Relaxed structures from a DFT study of Co on Ta's site in LiTaO3 (R3c)

They can include metastable forms and reference structures, such as a clean host or a free molecule. Learned potentials proposed many of the starting structures, and made any amorphous part.

A periodic cell (CoLi16O48Ta15, charge -1, atomic moments summing to 1 μB), relaxed in r2SCAN with forces of up to 0.14 eV/Å left:
80
Lattice="5.1374 -8.8982 0 -5.1374 -8.8982 0 -5.1374 -2.9661 -9.201" pbc="T T T"
Li -5.143 -11.837 -9.182
Li -7.674 -7.426 -9.181
Li -2.581 -7.437 -9.187
Li 0.005 -11.856 -8.985
Ta -5.137 -14.834 -8.476
Ta -7.736 -10.396 -8.465
Ta -2.541 -10.41 -8.464
Ta -5.135 -5.901 -8.462
O -4.147 -16.163 -7.509
O -6.781 -15.022 -7.509
O -1.656 -15.049 -7.532
O -4.47 -13.309 -7.512
O -6.685 -11.707 -7.535
O -4.203 -10.593 -7.515
O -7.062 -8.855 -7.52
O -1.925 -8.839 -7.539
O -4.135 -7.247 -7.513
O -4.183 -19.564 -7.442
O -1.504 -11.647 -7.446
O -4.573 -4.386 -7.441
Li -5.136 -8.902 -6.886
Li -2.438 -13.308 -6.843
Li -0.019 -9.026 -6.839
Li -2.664 -4.368 -6.84
Ta -2.569 -16.321 -6.192
Ta -5.136 -11.871 -6.191
Co 0.005 -11.864 -6.22
Ta -2.566 -7.425 -6.193
O -3.547 -17.634 -5.206
O -3.19 -14.775 -5.231
O -6.167 -13.173 -5.234
O -1 -13.101 -5.23
O -3.518 -12.055 -5.192
O -0.577 -10.398 -5.244
O -5.786 -10.329 -5.232
O -3.567 -8.75 -5.226
O -0.922 -7.657 -5.23
O -6.053 -7.614 -5.222
O -3.21 -5.91 -5.211
O -3.578 -3.205 -5.234
Li 0.001 -14.765 -4.67
Li 2.523 -10.412 -4.662
Li -2.523 -10.41 -4.631
Li 0.008 -5.928 -4.527
Ta -2.498 -13.326 -3.932
Ta -0.006 -8.965 -3.924
Ta -5.138 -8.901 -3.883
Ta -2.622 -4.417 -3.924
O -1.641 -17.987 -2.907
O -1.541 -14.68 -2.937
O -4.175 -13.576 -2.934
O 0.924 -13.556 -2.89
O -1.926 -11.82 -2.888
O -4.147 -10.228 -2.907
O 1.007 -10.228 -2.898
O -1.659 -9.127 -2.945
O -4.473 -7.384 -2.907
O 0.616 -7.4 -2.936
O -1.572 -5.732 -2.935
O -1.926 -2.9 -2.946
Li -0.001 -11.868 -2.27
Li -2.533 -7.395 -2.278
Li 2.538 -7.403 -2.281
Li 0.014 -3.006 -2.293
Ta -0.006 -14.847 -1.588
Ta -2.569 -10.377 -1.586
Ta 2.584 -10.394 -1.589
Ta 0.005 -5.931 -1.609
O -0.996 -16.165 -0.607
O -0.644 -13.304 -0.621
O -3.563 -11.68 -0.579
O 1.576 -11.71 -0.617
O -0.92 -10.581 -0.613
O -3.216 -8.85 -0.612
O 1.945 -8.87 -0.591
O -1.021 -7.24 -0.629
O 1.643 -6.166 -0.623
O -3.515 -6.145 -0.58
O -0.619 -4.392 -0.63
O -0.918 -1.681 -0.602

A periodic cell (CoLi16O48Ta15, charge -1, atomic moments summing to 2.9 μB), relaxed in r2SCAN with forces of up to 0.13 eV/Å left:
80
Lattice="5.1374 -8.8982 0 -5.1374 -8.8982 0 -5.1374 -2.9661 -9.201" pbc="T T T"
Li -5.141 -11.846 -9.178
Li -7.675 -7.421 -9.187
Li -2.579 -7.44 -9.179
Li 0.01 -11.898 -8.975
Ta -5.138 -14.832 -8.479
Ta -7.745 -10.401 -8.455
Ta -2.531 -10.414 -8.453
Ta -5.115 -5.917 -8.479
O -4.494 -4.427 -7.56
O -4.142 -16.159 -7.513
O -1.643 -15.052 -7.536
O -6.784 -15.024 -7.517
O -4.475 -13.31 -7.511
O -6.686 -11.709 -7.532
O -1.511 -11.672 -7.45
O -4.2 -10.595 -7.512
O -7.06 -8.86 -7.518
O -1.911 -8.85 -7.521
O -4.123 -7.277 -7.531
O -4.189 -19.549 -7.44
Li -5.129 -8.902 -6.887
Li -2.665 -4.379 -6.857
Li -2.45 -13.321 -6.835
Li -0.006 -8.997 -6.824
Ta -2.561 -16.315 -6.201
Ta -5.136 -11.869 -6.189
Co -0.024 -11.818 -6.161
Ta -2.565 -7.417 -6.193
O -3.56 -17.619 -5.214
O -3.168 -14.759 -5.241
O -6.173 -13.168 -5.233
O -0.973 -13.112 -5.241
O -3.512 -12.054 -5.198
O -5.786 -10.326 -5.233
O -0.631 -10.298 -5.213
O -3.565 -8.739 -5.221
O -6.051 -7.614 -5.221
O -0.928 -7.6 -5.213
O -3.226 -5.893 -5.225
O -3.597 -3.199 -5.229
Li 2.518 -10.4 -4.663
Li 0.002 -14.775 -4.648
Li -2.541 -10.389 -4.619
Li 0.013 -5.915 -4.527
Ta -2.519 -13.322 -3.914
Ta -5.142 -8.896 -3.884
Ta -0.021 -8.931 -3.907
Ta -2.618 -4.437 -3.911
O -1.943 -2.897 -2.965
O -1.643 -17.982 -2.908
O -1.548 -14.67 -2.93
O -4.173 -13.561 -2.942
O 0.925 -13.561 -2.881
O -1.901 -11.798 -2.925
O -4.14 -10.222 -2.919
O 0.999 -10.208 -2.904
O -1.657 -9.088 -2.904
O -4.479 -7.377 -2.91
O 0.637 -7.364 -2.939
O -1.57 -5.74 -2.937
Li 0.008 -11.86 -2.275
Li -2.546 -7.392 -2.261
Li 2.543 -7.399 -2.272
Li 0.002 -2.999 -2.285
Ta -0.009 -14.848 -1.579
Ta -2.574 -10.38 -1.587
Ta 2.579 -10.391 -1.593
Ta 0.01 -5.948 -1.59
O -0.637 -4.409 -0.662
O -0.994 -16.172 -0.605
O -0.647 -13.31 -0.615
O -3.558 -11.721 -0.639
O 1.566 -11.709 -0.627
O -0.924 -10.587 -0.614
O -3.217 -8.86 -0.602
O 1.946 -8.87 -0.588
O -1.015 -7.248 -0.624
O -3.511 -6.151 -0.585
O 1.652 -6.164 -0.616
O -0.921 -1.703 -0.632

A periodic cell (CoLi16O48Ta15, charge -1, atomic moments summing to 4.8 μB), relaxed in r2SCAN with forces of up to 0.17 eV/Å left:
80
Lattice="5.1374 -8.8982 0 -5.1374 -8.8982 0 -5.1374 -2.9661 -9.201" pbc="T T T"
Li -5.149 -11.842 -9.178
Li -7.676 -7.411 -9.181
Li -2.577 -7.434 -9.179
Li 0.004 -11.871 -8.93
Ta -5.138 -14.832 -8.485
Ta -7.753 -10.389 -8.456
Ta -2.534 -10.422 -8.456
Ta -5.118 -5.884 -8.454
O -4.199 -19.494 -7.511
O -4.144 -16.159 -7.519
O -6.782 -15.021 -7.522
O -1.65 -15.034 -7.524
O -4.475 -13.304 -7.525
O -6.697 -11.708 -7.524
O -1.558 -11.689 -7.513
O -4.216 -10.582 -7.523
O -7.048 -8.846 -7.527
O -1.919 -8.845 -7.528
O -4.135 -7.261 -7.523
O -4.509 -4.407 -7.509
Li -5.132 -8.897 -6.891
Li -2.654 -4.386 -6.852
Li -2.468 -13.307 -6.842
Li -0.01 -9.002 -6.845
Ta -2.569 -16.315 -6.202
Ta -5.136 -11.868 -6.202
Ta -2.566 -7.417 -6.202
Co 0.001 -11.868 -6.055
O -3.563 -17.639 -5.227
O -3.2 -14.782 -5.228
O -6.14 -13.181 -5.226
O -0.994 -13.16 -5.223
O -3.491 -12.064 -5.222
O -0.62 -10.355 -5.219
O -5.781 -10.335 -5.227
O -3.567 -8.738 -5.226
O -6.06 -7.617 -5.221
O -0.924 -7.628 -5.226
O -3.213 -5.889 -5.228
O -3.517 -3.183 -5.221
Li -2.548 -10.398 -4.619
Li 2.549 -10.392 -4.625
Li -5.129 -5.904 -4.625
Li 0.002 -5.936 -4.525
Ta -2.562 -13.342 -3.896
Ta -5.138 -8.899 -3.888
Ta 0.002 -8.911 -3.898
Ta -2.577 -4.446 -3.896
O -1.645 -17.992 -2.921
O -1.561 -14.67 -2.928
O -4.209 -13.556 -2.936
O 0.92 -13.549 -2.924
O -1.915 -11.814 -2.926
O -4.141 -10.225 -2.921
O 1.005 -10.228 -2.923
O -1.647 -9.105 -2.926
O -4.479 -7.372 -2.924
O 0.643 -7.372 -2.941
O -1.562 -5.767 -2.939
O -1.921 -2.914 -2.93
Li 0.005 -11.863 -2.28
Li -2.543 -7.403 -2.258
Li 2.547 -7.4 -2.261
Li 0.001 -2.988 -2.246
Ta 0.001 -14.842 -1.587
Ta -2.575 -10.375 -1.587
Ta 2.579 -10.378 -1.585
Ta 0.001 -5.932 -1.558
O -0.997 -16.151 -0.622
O -0.639 -13.301 -0.627
O -3.565 -11.708 -0.624
O 1.571 -11.704 -0.626
O -0.924 -10.585 -0.621
O -3.213 -8.856 -0.619
O 1.92 -8.852 -0.626
O -1.006 -7.26 -0.639
O -3.486 -6.131 -0.623
O 1.651 -6.142 -0.635
O -0.643 -4.398 -0.635
O -0.922 -1.683 -0.619

A periodic cell (CoLi16O48Ta15, charge +1, atomic moments summing to 2.7 μB), relaxed in r2SCAN with forces of up to 0.23 eV/Å left:
80
Lattice="5.1374 -8.8982 0 -5.1374 -8.8982 0 -5.1374 -2.9661 -9.201" pbc="T T T"
Li -2.568 -16.317 -9.166
Li -5.132 -11.865 -9.166
Li -2.561 -7.408 -9.168
Li 0.005 -11.862 -9.042
Ta -5.135 -14.83 -8.491
Ta -7.753 -10.398 -8.454
Ta -2.531 -10.418 -8.454
Ta -5.131 -5.885 -8.453
O -4.228 -19.549 -7.455
O -4.13 -16.144 -7.516
O -6.777 -15.042 -7.521
O -1.642 -15.028 -7.513
O -4.496 -13.299 -7.521
O -6.714 -11.706 -7.511
O -1.504 -11.68 -7.452
O -4.201 -10.6 -7.516
O -7.071 -8.854 -7.519
O -1.915 -8.857 -7.516
O -4.13 -7.237 -7.513
O -4.54 -4.362 -7.455
Li -2.531 -13.321 -6.872
Li -5.134 -8.9 -6.875
Li 0.014 -8.932 -6.886
Li -2.603 -4.442 -6.89
Ta -2.554 -16.324 -6.202
Ta -5.141 -11.854 -6.199
Co -0.005 -11.869 -6.181
Ta -2.575 -7.431 -6.203
O -0.912 -13.086 -5.279
O -0.612 -10.474 -5.285
O -3.646 -3.136 -5.279
O -3.585 -17.636 -5.231
O -3.158 -14.754 -5.232
O -6.19 -13.158 -5.226
O -3.494 -12.085 -5.22
O -5.773 -10.326 -5.23
O -3.573 -8.736 -5.226
O -0.918 -7.677 -5.228
O -6.06 -7.624 -5.219
O -3.195 -5.87 -5.235
Li -2.567 -19.249 -4.593
Li -5.127 -14.829 -4.588
Li -2.584 -10.402 -4.604
Li -5.111 -5.928 -4.616
Ta -2.616 -13.337 -3.87
Ta -5.134 -8.897 -3.876
Ta 0.035 -8.858 -3.865
Ta -2.551 -4.508 -3.864
O -1.55 -14.649 -2.957
O -1.633 -9.129 -2.966
O -1.951 -2.912 -2.973
O -1.647 -17.999 -2.92
O -4.216 -13.554 -2.904
O 0.913 -13.546 -2.947
O -1.907 -11.81 -2.949
O -4.132 -10.224 -2.919
O 1.004 -10.23 -2.944
O -4.481 -7.364 -2.923
O 0.653 -7.364 -2.905
O -1.564 -5.777 -2.899
Li 0.004 -11.864 -2.283
Li -2.568 -7.442 -2.252
Li 2.592 -7.408 -2.26
Li -0.014 -2.953 -2.266
Ta -0.007 -14.835 -1.588
Ta -2.563 -10.379 -1.59
Ta 2.577 -10.395 -1.589
Ta 0.005 -5.933 -1.501
O -1.006 -16.154 -0.621
O -0.642 -13.298 -0.634
O -3.563 -11.676 -0.589
O 1.572 -11.709 -0.631
O -0.917 -10.583 -0.629
O 1.95 -8.864 -0.598
O -3.196 -8.84 -0.63
O -1.006 -7.252 -0.594
O -3.516 -6.147 -0.588
O 1.653 -6.143 -0.594
O -0.637 -4.392 -0.603
O -0.917 -1.695 -0.622

A periodic cell (CoLi16O48Ta15, charge +1, atomic moments summing to 4.6 μB), relaxed in r2SCAN with forces of up to 0.23 eV/Å left:
80
Lattice="5.1374 -8.8982 0 -5.1374 -8.8982 0 -5.1374 -2.9661 -9.201" pbc="T T T"
Li -2.559 -16.296 -9.173
Li -5.128 -11.876 -9.17
Li -2.558 -7.403 -9.153
Li 0.048 -11.851 -9.05
Ta -5.143 -14.833 -8.485
Ta -7.725 -10.371 -8.482
Ta -2.524 -10.412 -8.449
Ta -5.125 -5.874 -8.449
O -4.212 -19.431 -7.587
O -4.119 -16.135 -7.514
O -6.78 -15.04 -7.516
O -1.637 -15.005 -7.503
O -4.51 -13.298 -7.517
O -6.712 -11.689 -7.512
O -4.184 -10.6 -7.5
O -1.913 -8.857 -7.509
O -7.032 -8.825 -7.535
O -4.126 -7.23 -7.509
O -4.535 -4.334 -7.49
O -1.501 -11.7 -7.427
Li -5.11 -17.809 -6.919
Li -2.595 -13.337 -6.889
Li -5.116 -8.891 -6.867
Li -2.613 -4.434 -6.893
Co 0.014 -11.782 -6.264
Ta -2.54 -16.331 -6.209
Ta -5.151 -11.855 -6.196
Ta -2.571 -7.427 -6.194
O -0.616 -10.451 -5.307
O -3.716 -3.143 -5.3
O -3.583 -17.642 -5.242
O -3.144 -14.751 -5.234
O -0.926 -13.227 -5.176
O -6.217 -13.15 -5.225
O -3.514 -12.106 -5.205
O -5.782 -10.328 -5.222
O -3.572 -8.737 -5.223
O -0.914 -7.658 -5.222
O -6.058 -7.632 -5.213
O -3.197 -5.875 -5.227
Li -5.131 -14.83 -4.595
Li -2.596 -10.412 -4.595
Li -5.097 -5.978 -4.576
Li 2.566 -10.345 -4.538
Ta -5.138 -8.906 -3.874
Ta 0.038 -8.857 -3.868
Ta -2.555 -4.524 -3.854
Ta -2.635 -13.368 -3.84
O 0.889 -13.546 -2.965
O -1.906 -11.837 -2.953
O -1.632 -9.145 -2.98
O -1.968 -2.917 -2.968
O -1.648 -18.005 -2.918
O -1.598 -14.67 -2.891
O -4.271 -13.561 -2.904
O -4.129 -10.233 -2.924
O 1.007 -10.216 -2.934
O -4.493 -7.367 -2.924
O 0.663 -7.359 -2.909
O -1.577 -5.788 -2.892
Li 0.008 -11.858 -2.283
Li -2.568 -7.456 -2.256
Li -0.028 -2.951 -2.255
Li 2.591 -7.428 -2.246
Ta -0.003 -14.837 -1.584
Ta -2.56 -10.386 -1.594
Ta 2.575 -10.392 -1.582
Ta 0.016 -5.929 -1.496
O -3.173 -8.843 -0.653
O -0.985 -16.156 -0.599
O -0.636 -13.303 -0.619
O -3.561 -11.685 -0.596
O 1.57 -11.705 -0.625
O -0.912 -10.594 -0.636
O 1.955 -8.861 -0.59
O -0.982 -7.276 -0.626
O -3.475 -6.12 -0.644
O 1.661 -6.144 -0.574
O -0.638 -4.393 -0.594
O -0.915 -1.7 -0.631

A periodic cell (CoLi16O48Ta15, charge +3, atomic moments summing to 2.7 μB), relaxed in r2SCAN with forces of up to 0.22 eV/Å left:
80
Lattice="5.1374 -8.8982 0 -5.1374 -8.8982 0 -5.1374 -2.9661 -9.201" pbc="T T T"
Li -2.587 -16.294 -9.137
Li -5.083 -11.944 -9.143
Li -2.566 -7.351 -9.125
Ta -5.151 -14.84 -8.492
Ta -7.657 -10.392 -8.507
Ta -2.599 -10.364 -8.506
Ta -5.128 -5.845 -8.468
O -4.519 -4.218 -7.633
O -4.293 -19.411 -7.523
O -4.094 -16.084 -7.487
O -6.782 -15.064 -7.512
O -1.606 -14.977 -7.485
O -4.563 -13.28 -7.516
O -1.595 -11.781 -7.508
O -4.213 -10.619 -7.504
O -1.917 -8.897 -7.474
O -7.064 -8.846 -7.509
O -4.122 -7.184 -7.493
O -6.796 -11.695 -7.411
Li -7.739 -13.396 -6.987
Li -5.106 -17.678 -6.876
Li -2.691 -13.387 -6.937
Li -5.125 -8.89 -6.831
Co -0.094 -11.652 -6.607
Ta -2.499 -16.314 -6.195
Ta -5.154 -11.863 -6.168
Ta -2.595 -7.435 -6.192
O -0.737 -10.373 -5.47
O -3.565 -17.585 -5.216
O -3.061 -14.698 -5.218
O -6.206 -13.163 -5.177
O -0.229 -12.89 -5.189
O 0.968 -12.277 -5.16
O -3.472 -12.133 -5.213
O -5.769 -10.331 -5.209
O -3.572 -8.74 -5.209
O -0.904 -7.653 -5.24
O -6.025 -7.626 -5.208
O -3.18 -5.873 -5.187
Li -5.103 -14.851 -4.815
Li -2.588 -10.416 -4.614
Li -2.497 -19.114 -4.457
Li -5.059 -6.062 -4.443
Ta -5.123 -8.918 -3.861
Ta 0.041 -8.799 -3.861
Ta -2.734 -13.358 -3.766
Ta -2.496 -4.614 -3.769
O -1.895 -11.822 -2.981
O 0.988 -10.236 -2.999
O -1.62 -9.13 -2.977
O -2.005 -2.928 -3.005
O -1.657 -18.021 -2.936
O -1.554 -14.618 -2.935
O 0.959 -13.601 -2.868
O -4.127 -10.233 -2.898
O -4.511 -7.376 -2.893
O 0.678 -7.337 -2.879
O -4.307 -13.519 -2.832
O -1.567 -5.876 -2.798
Li -2.507 -16.332 -2.324
Li 0.01 -11.885 -2.301
Li -2.627 -7.525 -2.287
Li -0.071 -2.891 -2.233
Ta -2.529 -10.397 -1.607
Ta 2.525 -10.402 -1.604
Ta -0.007 -14.835 -1.542
Ta -0.005 -5.937 -1.455
O -3.145 -8.826 -0.659
O -0.942 -1.742 -0.691
O -1.012 -16.18 -0.605
O -0.661 -13.313 -0.592
O -3.557 -11.67 -0.603
O 1.553 -11.714 -0.629
O -0.904 -10.594 -0.631
O 1.932 -8.865 -0.612
O -3.506 -6.148 -0.558
O 1.671 -6.105 -0.562
O -0.647 -4.414 -0.556
O -0.945 -7.299 -0.508
Li -5.106 -8.953 -0.192

A periodic cell (CoLi16O48Ta15, charge +3, atomic moments summing to 4.6 μB), relaxed in r2SCAN with forces of up to 0.38 eV/Å left:
80
Lattice="5.1374 -8.8982 0 -5.1374 -8.8982 0 -5.1374 -2.9661 -9.201" pbc="T T T"
Li -2.599 -16.312 -9.136
Li -5.115 -11.933 -9.133
Li -2.593 -7.363 -9.111
Ta -5.169 -14.851 -8.532
Ta -7.695 -10.403 -8.485
Ta -2.629 -10.352 -8.528
Ta -5.166 -5.864 -8.469
O -4.31 -19.38 -7.628
O -6.76 -15.067 -7.456
O -1.632 -14.985 -7.464
O -4.605 -13.31 -7.48
O -1.73 -11.819 -7.547
O -4.253 -10.611 -7.509
O -1.958 -8.892 -7.491
O -7.083 -8.836 -7.503
O -4.133 -7.157 -7.466
O -4.598 -4.204 -7.534
O -4.141 -16.067 -7.435
O -6.818 -11.701 -7.396
Li -2.738 -13.412 -6.957
Li -5.142 -17.713 -6.892
Li -5.141 -8.884 -6.854
Li -2.595 -4.499 -6.883
Co -0.191 -11.625 -6.682
Ta -2.508 -16.331 -6.186
Ta -5.161 -11.837 -6.173
Ta -2.609 -7.455 -6.166
Li -5.127 -14.851 -5.595
O -0.696 -10.446 -5.548
O -3.581 -17.606 -5.201
O -3.112 -14.711 -5.224
O -6.165 -13.187 -5.168
O -3.485 -12.124 -5.208
O -5.814 -10.337 -5.194
O -3.59 -8.773 -5.204
O -0.908 -7.691 -5.232
O -6.037 -7.621 -5.192
O 0.311 -12.578 -5.114
O -3.156 -5.904 -5.147
O -3.581 -3.27 -5.077
Li -2.567 -10.428 -4.58
Li 2.576 -10.272 -4.485
Li -5.022 -6.065 -4.407
Ta -5.144 -8.934 -3.86
Ta -2.814 -13.379 -3.764
Ta 0.068 -8.754 -3.822
Ta -2.412 -4.627 -3.732
O -1.546 -14.589 -2.98
O -1.934 -11.843 -2.988
O 1 -10.244 -2.992
O -1.609 -9.157 -2.986
O -1.665 -18.039 -2.918
O 0.999 -13.61 -2.866
O -4.139 -10.233 -2.885
O -4.535 -7.39 -2.887
O -1.935 -2.977 -2.897
O -4.338 -13.488 -2.759
O 0.715 -7.362 -2.792
O -1.576 -5.951 -2.74
Li -0.002 -11.898 -2.396
Li -2.472 -16.322 -2.293
Li -2.645 -7.547 -2.276
Li -0.067 -2.871 -2.189
Ta 0.001 -14.822 -1.562
Ta -2.537 -10.409 -1.615
Ta 2.51 -10.4 -1.593
Ta -0.044 -5.947 -1.437
O -3.143 -8.831 -0.668
O -1.056 -16.161 -0.647
O -0.691 -13.315 -0.597
O 1.554 -11.724 -0.604
O -3.571 -11.647 -0.563
O -0.911 -10.592 -0.631
O 1.891 -8.867 -0.619
O -3.513 -6.142 -0.575
O 1.648 -6.084 -0.555
O -0.951 -1.71 -0.646
O -0.946 -7.303 -0.47
O -0.662 -4.408 -0.5
Li -5.116 -8.9 -0.283

A periodic cell (CoLi16O48Ta15, charge +6), relaxed in r2SCAN with forces of up to 0.77 eV/Å left:
80
Lattice="5.1374 -8.8982 0 -5.1374 -8.8982 0 -5.1374 -2.9661 -9.201" pbc="T T T"
Li -2.679 -16.386 -9.174
Li -5.132 -11.894 -9.133
Ta -2.692 -10.186 -8.706
Ta -5.257 -6.107 -8.667
Ta -5.102 -14.843 -8.527
Ta -7.757 -10.403 -8.4
O -4.092 -16.132 -7.511
O -6.747 -15.119 -7.538
O -1.623 -15.009 -7.474
O -4.523 -13.317 -7.501
O -6.695 -11.714 -7.466
O -4.142 -10.649 -7.535
O -7.062 -8.848 -7.511
O -4.137 -7.187 -7.533
O -5.087 -4.01 -7.502
O -1.114 -12.134 -7.361
O -1.919 -8.959 -7.446
O -4.153 -19.492 -7.205
Li -5.139 -17.778 -6.909
Li -2.678 -13.464 -6.849
Li -7.446 -13.421 -6.834
Li -5.146 -8.916 -6.835
Ta -2.542 -16.324 -6.187
Ta -5.065 -11.849 -6.196
Ta -2.579 -7.431 -6.224
Co 0.109 -11.765 -5.945
O -3.387 -12.097 -5.255
O -3.176 -5.805 -5.315
O -3.609 -17.608 -5.201
O -3.112 -14.732 -5.222
O -6.124 -13.156 -5.192
O -0.628 -10.441 -5.151
O -5.712 -10.327 -5.237
O -3.591 -8.702 -5.211
O -0.945 -7.666 -5.196
O -6.076 -7.637 -5.18
O -3.519 -3.103 -5.159
O -0.706 -12.981 -4.966
Li -5.093 -14.83 -4.875
Li -7.653 -10.286 -4.604
Li -5.083 -5.952 -4.571
Li -2.615 -10.39 -4.527
Ta -5.113 -8.903 -3.866
Ta -0.009 -8.834 -3.852
Ta -2.516 -4.499 -3.884
Ta -2.639 -13.35 -3.821
O 0.907 -13.579 -2.977
O 0.979 -10.25 -2.97
O -1.649 -18.061 -2.943
O -1.571 -14.659 -2.921
O -4.252 -13.537 -2.884
O -1.957 -11.8 -2.884
O -4.106 -10.203 -2.888
O -1.639 -9.085 -2.893
O -4.513 -7.375 -2.878
O 0.703 -7.376 -2.85
O -1.612 -5.85 -2.885
O -1.945 -2.951 -2.938
Li -2.497 -16.34 -2.633
Li -5.159 -11.805 -2.473
Li -0.018 -11.883 -2.353
Li -2.65 -7.452 -2.223
Ta -0.021 -14.828 -1.578
Ta 2.537 -10.391 -1.608
Ta -2.537 -10.347 -1.551
Ta -0.103 -6.019 -1.631
O -0.945 -1.728 -0.653
O -1.004 -16.168 -0.569
O -0.65 -13.285 -0.647
O 1.572 -11.73 -0.634
O -0.91 -10.574 -0.595
O 1.969 -8.853 -0.586
O -3.211 -8.818 -0.567
O 1.604 -5.979 -0.574
O -0.752 -4.456 -0.614
O -3.602 -11.58 -0.489
O -1.005 -7.254 -0.549
O -3.552 -6.183 -0.545
Li -5.146 -8.93 -0.432
Li -2.533 -13.162 -0.015

A periodic cell (CoLi16O48Ta15, charge +6), relaxed in r2SCAN with forces of up to 0.35 eV/Å left:
80
Lattice="5.1374 -8.8982 0 -5.1374 -8.8982 0 -5.1374 -2.9661 -9.201" pbc="T T T"
Li -5.026 -11.923 -9.185
Li -2.749 -16.314 -9.087
Li -2.544 -7.367 -8.992
Ta -7.409 -10.308 -8.69
Ta -5.184 -14.809 -8.469
Ta -2.527 -10.264 -8.542
Ta -5.333 -6.141 -8.514
O -3.844 -4.789 -8.446
O -6.685 -11.616 -7.538
O -4.195 -10.482 -7.519
O -7.1 -8.806 -7.505
O -1.924 -8.842 -7.45
O -4.154 -16.052 -7.397
O -6.765 -15.035 -7.379
O -1.669 -14.967 -7.393
O -1.665 -11.767 -7.362
O -4.162 -7.249 -7.446
O -4.617 -13.306 -7.348
Li -7.67 -13.283 -7.073
Li -2.703 -13.401 -6.857
Li -0.088 -8.653 -6.781
O -4.198 -2.94 -6.799
Li -5.156 -8.808 -6.745
Ta -5.042 -11.637 -6.282
Ta -2.557 -16.335 -6.138
Co -0.517 -11.742 -6.11
Ta -2.633 -7.388 -6.109
Li -5.114 -14.849 -5.586
O -6.456 -12.907 -5.276
O -3.604 -17.7 -5.242
O -3.177 -14.752 -5.153
O -0.913 -13.077 -5.164
O -3.548 -12.073 -5.172
O -0.77 -10.369 -5.227
O -5.75 -10.257 -5.18
O -0.915 -7.663 -5.194
O -2.567 -3.288 -5.223
O -3.583 -8.711 -5.128
O -6.083 -7.602 -5.146
O -3.234 -5.864 -5.085
Li -0.021 -14.859 -4.502
Li -2.692 -10.354 -4.537
Li -7.601 -10.297 -4.52
Ta 0.125 -8.791 -3.857
Ta -2.633 -13.338 -3.832
Ta -5.151 -8.852 -3.815
Ta -2.65 -4.619 -3.627
O -1.648 -18.051 -2.853
O -1.588 -14.6 -2.859
O -1.962 -11.761 -2.887
O 0.995 -10.216 -2.908
O -1.586 -9.038 -2.939
O 0.795 -7.355 -2.855
O -4.553 -7.294 -2.858
O 0.843 -13.508 -2.787
O -4.239 -13.394 -2.802
O -4.118 -10.142 -2.813
O -1.542 -5.876 -2.798
O -1.974 -3 -2.819
Li -2.652 -7.459 -2.45
Li -5.209 -11.701 -2.439
Li -2.453 -16.342 -2.346
Li -0.038 -11.827 -2.25
Ta -2.428 -10.223 -1.686
Ta 0.141 -5.885 -1.679
Ta -0.044 -14.814 -1.474
Ta 2.522 -10.402 -1.535
O -3.126 -8.695 -0.685
O -0.912 -10.542 -0.575
O -0.79 -7.275 -0.586
O 1.729 -6.072 -0.591
O -0.948 -1.806 -0.604
O -0.935 -16.226 -0.508
O -0.711 -13.301 -0.509
O 1.514 -11.695 -0.543
O 1.987 -8.867 -0.493
O -3.547 -6.115 -0.476
O -0.697 -4.524 -0.546
O -3.507 -11.568 -0.419
Li -5.043 -9.047 -0.41

A periodic cell (CoLi16O48Ta15, charge +6, atomic moments summing to 1.8 μB), relaxed in r2SCAN with forces of up to 0.35 eV/Å left:
80
Lattice="5.1374 -8.8982 0 -5.1374 -8.8982 0 -5.1374 -2.9661 -9.201" pbc="T T T"
Li -5.036 -11.937 -9.198
Li -2.744 -16.328 -9.084
Li -2.56 -7.35 -8.997
Ta -7.431 -10.327 -8.664
Ta -5.186 -14.818 -8.481
Ta -2.519 -10.253 -8.548
Ta -5.33 -6.146 -8.52
O -3.907 -4.751 -8.441
O -6.662 -11.618 -7.51
O -4.186 -10.429 -7.525
O -7.11 -8.802 -7.503
O -1.925 -8.817 -7.47
O -4.171 -16.043 -7.371
O -6.759 -15.002 -7.364
O -1.674 -14.977 -7.4
O -4.588 -13.288 -7.371
O -1.652 -11.748 -7.397
O -4.167 -7.242 -7.44
Li -7.693 -13.262 -7.19
Li -2.678 -13.409 -6.866
O 0.936 -11.509 -6.873
Li -0.083 -8.706 -6.785
Li -5.161 -8.793 -6.747
Ta -4.97 -11.62 -6.315
Ta -2.563 -16.346 -6.136
Co -0.498 -11.667 -6.128
Ta -2.628 -7.385 -6.111
Li -5.08 -14.888 -5.643
O -0.836 -10.281 -5.253
O -3.61 -17.703 -5.237
O -3.145 -14.724 -5.171
O -6.322 -12.966 -5.233
O -0.833 -12.996 -5.168
O -3.494 -12.054 -5.185
O -5.742 -10.292 -5.17
O -0.924 -7.645 -5.187
O -2.385 -3.438 -5.235
O -3.586 -8.696 -5.123
O -6.09 -7.617 -5.144
O -3.229 -5.848 -5.077
Li -0.034 -14.867 -4.504
Li -7.608 -10.32 -4.513
Li -2.682 -10.343 -4.532
Ta 0.095 -8.817 -3.863
Ta -2.654 -13.341 -3.819
Ta -5.152 -8.866 -3.812
Ta -2.664 -4.668 -3.569
O -1.66 -18.056 -2.865
O -1.589 -14.596 -2.865
O -1.967 -11.774 -2.863
O 0.978 -10.24 -2.921
O -1.602 -9.048 -2.927
O 0.774 -7.376 -2.854
O -4.558 -7.295 -2.859
O -2.006 -3.003 -2.868
O 0.821 -13.508 -2.768
O -4.27 -13.42 -2.834
O -4.129 -10.155 -2.812
O -1.583 -5.924 -2.737
Li -2.456 -16.356 -2.367
Li -5.237 -11.717 -2.387
Li -2.679 -7.504 -2.41
Li -0.056 -11.832 -2.255
Ta -2.447 -10.247 -1.674
Ta 0.132 -5.921 -1.661
Ta -0.051 -14.832 -1.466
Ta 2.513 -10.394 -1.538
O -3.127 -8.701 -0.675
O -0.915 -10.543 -0.568
O 1.737 -6.067 -0.607
O -0.69 -4.519 -0.567
O -0.97 -1.826 -0.631
O -0.94 -16.25 -0.524
O -0.717 -13.308 -0.498
O 1.514 -11.704 -0.544
O 1.976 -8.868 -0.496
O -0.801 -7.271 -0.544
O -3.565 -6.122 -0.455
O -3.509 -11.551 -0.394
Li -5.046 -9.089 -0.296
